Calculated properties

Calculations on 2H-zinc monosulfide (at 7.5 GPa) with DFT-PBEsol yield a bulk modulus K of 111 GPa. Measurements on ZnS (P63mc) at ambient pressure find a bulk modulus of 76.4 GPa (single crystal).
With DFT-PBEsol, we obtain for trigonal Ag2CuTi (P3m1, #156) a C13 of 88.92 GPa, a C33 of 206.9 GPa, a C44 of 31.59 GPa, a ħω_p (directional average) of 4.910 eV, a ħω_p,ab of 5.622 eV and a Drude ħω_p (c-axis component) of 3.019 eV.
With DFT-r2SCAN, we obtain for AlB2-type niobium diboride (P6/mmm, #191) a product of resistivity and electron mean free path, averaged over directions of 6.035 10⁻¹⁶ Ω m², an ab-plane ρ × λ of 6.124 10⁻¹⁶ Ω m², a ρλ along the c-axis of 5.864 10⁻¹⁶ Ω m², a ν (Hill average) of 0.211, a polycrystalline longitudinal sound velocity of 9.182 km/s and a shear sound speed (polycrystalline) of 5.558 km/s.
With DFT-PBEsol, we obtain for gamma′-TaCo3 (uniaxial [001] strain of +2%) an average DOS within approximately ±0.2 eV of the Fermi level of 0.996 states/eV per atom, an avg. Fermi velocity v_F of 2.512 10⁵ m/s, a ħω_p (directional average) of 4.367 eV, a ħω_p,ab of 4.359 eV, a Drude ħω_p (c-axis component) of 4.383 eV and a product of resistivity and electron mean free path, averaged over directions of 9.367 10⁻¹⁶ Ω m².
With PET-OMAD-S (machine-learned potential), we obtain for cubic HfCu2In (Fm-3m, #225) (remark: without LO-TO splitting) a top zone-centre optical mode of 171 1/cm.
Calculations on cubic lithium zinc phosphide (F-43m, #216) (-1.5% [001] uniaxial strain, lateral dimensions fixed) with PBE0 yield a theoretical direct band gap of 3.168 eV.
Calculations on Cu (Fm-3m) with DFT (LDA) yield an average DOS within approximately ±0.2 eV of the Fermi level of 0.297 states/eV per atom and an avg. Fermi velocity v_F of 10.97 10⁵ m/s.
Calculations on tetragonal InBN2 (P-4m2, #115) (+1% (001) biaxial strain) with DFT-PBEsol yield a shear sound speed (polycrystalline) of 4.193 km/s and an elastic Debye temperature θ_D of 645.0 K.
With DFT-PBEsol, we obtain for luzonite Ga3AlAs4 a cell volume per atom of 22.7 A^3/atom.
With DFT-PBEsol, we obtain for AlB2-type HfB2 (P6/mmm) (remark: without LO-TO splitting) a top zone-centre optical mode of 819 1/cm.
Calculations on cubic NbZn2 (Fd-3m, #227) with DFT-PBE yield a bulk modulus K of 157 GPa.
Calculations on GeSi3 (P3m1) (-0.5% uniaxial strain along [0001]) with DFT-PBEsol yield a bulk modulus K of 89 GPa.